Simulation summary

crystal & space group & system & method & remark & top zone-centre optical mode [cm⁻¹] & observed \\
\hline
SnPtS$_{3}$Se & P3m1, #156 & -0.8% equibiaxial strain in (0001) & PBE+D3(BJ) & without LO-TO splitting & 334 & - \\
CdSe & Fm-3m & +3.6% uniaxial strain along [111], other dimensions held & PET-OMat-S (machine-learned potential) & without LO-TO splitting & 64 & unstrained CdSe (P63mc): zone-centre TO phonon 166 cm⁻¹ (300 K) \\
wurtzite ZnS & P63mc & - & DFT (PBE) & without LO-TO splitting & 322 & ZnS (F-43m): highest zone-centre phonon 277 cm⁻¹ (Raman scattering at room temperature) \\
MgZn$_{2}$O$_{3}$ & P3m1, #156 & -3% equibiaxial strain in (0001) & DFT (PBEsol) & without LO-TO splitting & 656 & - \\
L10 AuCu & - & - & DFT (PBEsol) & without LO-TO splitting & 215 & - \\
MoWSe$_{6}$ & P4mm, #99 & - & DFT (PBE) & without LO-TO splitting & 354 & - \\
Hg$_{6}$S$_{5}$Se & P3m1, #156 & - & Stillinger-Weber (force field) & without LO-TO splitting & 347 & - \\
Pb$_{4}$CGe$_{3}$ & Amm2, #38 & - & DFT-LDA & without LO-TO splitting & 431 & - \\
CsBa2AsCl2 & P-6m2 & +2.25% uniaxial strain along [11-20], other dimensions held & DFT (PBE) & without LO-TO splitting & 156 & - \\
1T-tantalum diselenide & - & -3% equibiaxial strain in (0001) & PBE+D3(BJ) & without LO-TO splitting & 280 & - \\
rock-salt lutetium bismuthide & - & - & WC & without LO-TO splitting & 121 & - \\
cadmium sulphate & Cmcm, #63 & - & DFT (PBEsol) & without LO-TO splitting & 1093 & - \\
wurtzite aluminum antimonide & P6$_{3}$mc, #186 & - & DFT (PBE) & without LO-TO splitting & 311 & AlSb (F-43m): highest zone-centre phonon 319 cm⁻¹ (infrared reststrahlen reflectivity) \\
InOF & Fddd & +6.75% shear strain between [100] and [010] & vdW-DF-C09 & without LO-TO splitting & 624 & - \\
Zr$_{6}$PtGa$_{2}$ & P-62m, #189 & - & SevenNet-0 (machine-learned potential) & without LO-TO splitting & 188 & - \\
FeCoPt2 & Cmmm & - & EAM (force field) & without LO-TO splitting & 241 & - \\
In$_{2}$AlAs$_{3}$ & I-4m2, #119 & -3.6% equibiaxial strain in (110) & PET-OMat-S (machine-learned potential) & without LO-TO splitting & 337 & - \\
Cd4Te3Se & P-43m & +3% biaxial strain in the (111) plane, other dimensions held & DFT-LDA & without LO-TO splitting & 157 & - \\
AgIn & P-6m2, #187 & - & PET-MAD-S 1.6 (machine-learned potential) & without LO-TO splitting & 144 & - \\
B2 TiRu & Pm-3m & +1.2% uniaxial strain along [110] & DFT (PBE) & without LO-TO splitting & 222 & - \\
Al$_{3}$BN$_{4}$ & P-43m, #215 & +1.2% equibiaxial strain in (001) & DFT (PBEsol) & without LO-TO splitting & 754 & - \\
Zn$_{2}$BTaAs$_{4}$ & I-4, #82 & - & PET-MAD-S 1.6 (machine-learned potential) & without LO-TO splitting & 545 & - \\
LaY & P-6m2, #187 & at 8 GPa & DFT (PBE) & without LO-TO splitting & 131 & - \\
greenockite (cadmium sulphide) & - & +0.8% equibiaxial strain in (0001) & DFT (PBE) & without LO-TO splitting & 278 & CdS (F-43m): highest zone-centre phonon 246 cm⁻¹ (film, 4.1 nm, 100 K, in situ resonant Raman) \\